DFT (r2SCAN) gives β-GaN a hole eff. mass (directional harmonic avg.) of 0.380 mₑ. In experiments on GaN (phase not stated), the hole mass is 0.6 m_e (4 K).

DFT-PBE predicts that FeCoPtNi (space group P4/mmm) has a net spin moment of 1.35 μ_B/atom. In experiments on Fe0.25Co0.25Ni0.25Pt0.25 (alloy, Fm-3m), the saturation moment per atom is 1.456 μB (50 K, isothermal magnetization curve).

PBE+D3(BJ) predicts that an isolated sheet of Sb2Se3 (two layers, turned 180°, Se over a deeper Se) has an a-axis lattice constant of 4.006 angstrom, an average nearest-neighbor distance of 2.832 angstrom, a vertical height h between the lowest and highest atoms of 16.44 angstrom and a center-to-center interlayer distance of 9.557 angstrom.

DFT-PBE predicts that PtCoSi2 (space group Pmc21) has a formation energy of -0.64 eV/atom.